Simulation summary

We ran PET-OMat-S (machine-learned potential) on MnNb in R-3m, #166 and found that its Hill-averaged shear modulus G_H is 26.48 GPa, its Young's modulus (Voigt–Reuss–Hill average) is 75.93 GPa, its C11 is 257.5 GPa, its C12 is 140.8 GPa, its C13 is 160.7 GPa and its C33 is 291.0 GPa. When Zr substituting for Ca in CaBe2Ge2 in P4/nmm (1 in 8) is calculated with GGA-PBE, the a-axis length is 4.035 Å, the cell parameter along the c axis is 9.789 Å, the average distance from the dopant site to its 16 nearest neighbors is 3.081 Å and the relative change in mean atomic volume is -1.372 %. We ran DFT-LDA on dhcp aluminium in P63/mmc, #194 and found that its average volume per atom is 15.8 Å^3/atom. As measured, Al (Fm-3m) has a volume of 16.41 Å³/atom (diffraction). We ran GGA-PBE on monoclinic KH2N in P21/m and found that its a-axis length is 4.645 Å, its unit-cell parameter b is 3.817 Å, its cell parameter along the c axis is 6.343 Å, its calculated density is 1.639 g/cm3, its mean NN distance is 1.473 Å and its β angle of the conventional unit cell is 96.74 deg. Experiment gives it a = 4.586, b = 3.904, c = 6.223 Å (on the paper's own axes) and a density of 1.65 g/cm³. When a (110) slab of gallium monophosphide (around 8 Å in thickness) is calculated with GGA-PBEsol, the valence band maximum below the vacuum level is 5.36 eV. When the (11-20) face of Mg2SSe in R3m, #160 (thickness t = 10.3 Å) is calculated with PBEsol+D3(BJ), the calculated band gap is 2.82 eV. We ran PET-OMat-S (machine-learned potential) on PdCoSi2 in P21, #4 and found that its average volume per atom is 12.6 Å^3/atom. When Ag3Li in P63/mmc, #194 is calculated with GGA-PBEsol, the a-axis length is 5.633 Å, the cell parameter along the c axis is 4.667 Å, the calculated density is 8.558 g/cm3, the mean NN distance is 2.802 Å and the shortest nearest-neighbor distance is 2.798 Å. When a nanosheet of ReWS4 in C2/m, #12 (1L nanosheet) is calculated with DFT-LDA (remark: doubtful: it includes the strain energy of another functional's geometry), the formation energy is -0.68 eV per atom. We ran DFT-LDA on Ir3Li in Imm2, #44 and found that its calculated band gap is 0.00 eV. When neutral interstitial B in boron monophosphide in P-6m2, #187 (36-atom host supercell, P-rich regime) is calculated with MACE-MPA-0 (machine-learned potential) (remark: doubtful: it includes the strain energy of another functional's geometry), the ΔE_f is 1.04 eV. We ran GGA-PBE on the (110) face of SnGe in F-43m, #216 (hydrogen-terminated film, 4.4 Å thick) and found that its valence band maximum below the vacuum level is 4.95 eV. We ran PET-MAD-S 1.6 (machine-learned potential) on BeK4PAs in R3m, #160 (remark: without LO-TO splitting) and found that its highest optical phonon frequency at Γ is 837 1/cm. When neutral interstitial Nb in WNbTe4 in P-6m2, #187 (simulation box of 24 atoms) is calculated with r²SCAN+rVV10, the average DOS within approximately ±0.4 eV of the Fermi level is 0.440 states/eV per atom. We ran PET-OMAD-S (machine-learned potential) on HfSnGe2 in R3m, #160 and found that its formation energy is 0.27 eV per atom. When a nanosheet of CoFeSeTe in Pmm2, #25 (1L nanosheet) is calculated with rev-vdW-DF2, the mean NN distance is 2.333 Å, the thickness t measured between outermost atomic centres is 2.963 Å, the a-axis length is 3.710 Å and the unit-cell parameter b is 3.720 Å.